When ZrAg (P4/nmm) is measured, the volume is 19.85 Å³/atom (diffraction). According to MACE-MPA-0 (machine-learned potential), B11 ZrAg (remark: doubtful: it relaxed to a cell whose proportions differ from the given one's by over 8%) has a volume per atom of 20.1 Å^3/atom.
Measurements on TlGaTe2 (I4/mcm) find a volume of 30.48 Å³/atom (diffraction). According to WC, TlGaTe<sub>2</sub> [No. 140] has a volume per atom of 30.0 Å^3/atom.
According to DFT (r2SCAN), Zr<sub>4</sub>SiN<sub>3</sub> [No. 10] has a volume per atom of 14.1 Å^3/atom.
According to DFT-PBEsol, Sc<sub>4</sub>AlN<sub>5</sub> [No. 87] has a volume per atom of 10.7 Å^3/atom.
According to PET-OMAD-S+D3(BJ) (machine-learned potential), TeSe [C2] has a volume per atom of 26.0 Å^3/atom.
At the PET-OMat-S+D3(BJ) (machine-learned potential) level, HfZr<sub>3</sub>Se<sub>8</sub> [No. 164] shows a volume per atom of 24.4 Å^3/atom.
At the SevenNet-l3i5 (machine-learned potential) level, Sr<sub>4</sub>Al<sub>3</sub>GaGe<sub>4</sub> [No. 187] shows a volume per atom of 25.7 Å^3/atom.
According to PET-OMat-S (machine-learned potential), TiWAl<sub>4</sub> [No. 38] has a volume per atom of 15.5 Å^3/atom.
According to DFT-PBE, TaW<sub>3</sub> [No. 166] has a volume per atom of 16.5 Å^3/atom.
According to DFT-PBEsol, CoNiCu<sub>2</sub>Al<sub>6</sub> [No. 156] has a volume per atom of 13.9 Å^3/atom.
According to MACE-MPA-0 (machine-learned potential), MnRuP2 [Pmn21] has a volume per atom of 12.5 Å^3/atom.
As measured, Mg2La (Fd-3m) has a volume of 28.49 Å³/atom (295 K, diffraction). According to PET-OMat-S (machine-learned potential), Mg<sub>2</sub>La [No. 141] has a volume per atom of 28.2 Å^3/atom.
According to DFT (r2SCAN), BeZrB [No. 187] has a volume per atom of 11.8 Å^3/atom.
According to DFT (r2SCAN), InGaAlP<sub>3</sub> [No. 20] has a volume per atom of 22.1 Å^3/atom.
According to PET-OMAD-S+D3(BJ) (machine-learned potential), Sn<sub>3</sub>SeS<sub>5</sub> [No. 146] has a volume per atom of 21.5 Å^3/atom.
At the PBE+D3(BJ) level, In<sub>2</sub>SeS [No. 11] shows a volume per atom of 24.4 Å^3/atom.